DFT results

w-BN (space group P63mc), +3% uniaxial strain along [0001] / PBE+D3(BJ) / mean atomic volume 6.0 A^3/atom [measured: unstrained BN (F-43m): volume 5.91 Å³/atom (diffraction)]
trigonal AsIn3P2 (space group P3m1, no. 156), -1.5% (0001) biaxial strain / SevenNet-l3i5 (machine-learned potential) / elastic strain energy 4.585 meV/atom / mean in-plane normal stress in the tension-positive convention -1.831 GPa
moissanite-6H (CSi), +0.8% (0001) biaxial strain / GFN1-xTB (tight binding) / directionally averaged hole effective mass (harmonic mean) 0.886 m_e / elastic strain energy 2.192 meV/atom / mean in-plane normal stress in the tension-positive convention 3.838 GPa [measured: unstrained CSi (6H, P63mc): hole mass 1 m_e]
orthorhombic HfO6Sr2Zr (space group Pmna, no. 53) / PBEsol / computed lowest direct bandgap 3.702 eV
hexagonal As2O3Y4 (space group P-6m2, no. 187) / r²SCAN / mass per unit volume 5.356 g/cc / mean nearest-neighbor separation 2.448 Å / unit-cell parameter a 7.227 Å / lattice parameter c 3.794 Å / mean distance between the oxygen site and the 4 closest atoms 2.409 Å
B3 AlAs, -0.75% (001) biaxial strain / PBE / mean atomic volume 23.4 A^3/atom [measured: unstrained AlAs (F-43m): volume 22.67 Å³/atom (diffraction)]
orthorhombic Al3MoNiPt (space group Amm2, no. 38) / PBEsol / mean atomic volume 13.7 A^3/atom
tetragonal BaCu2O2 (space group I41/amd, no. 141), (100) in-plane biaxial strain of -4.5%, no out-of-plane cell relaxation / LDA+U / effective mass of electrons 0.31 m_e
GeSe2, 2D form / r²SCAN / computed lowest direct bandgap 0.733 eV
TiNiAl (space group Amm2), +3% uniaxial strain along [010] / MEAM (force field) / mean atomic volume 14.2 A^3/atom
rhombohedral C2SiTi (space group R3m, no. 160) / SevenNet-l3i5 (machine-learned potential) / mean atomic volume 12.0 A^3/atom
trigonal CdMgSSe (space group P3m1, no. 156) / r²SCAN / computed energy gap 1.96 eV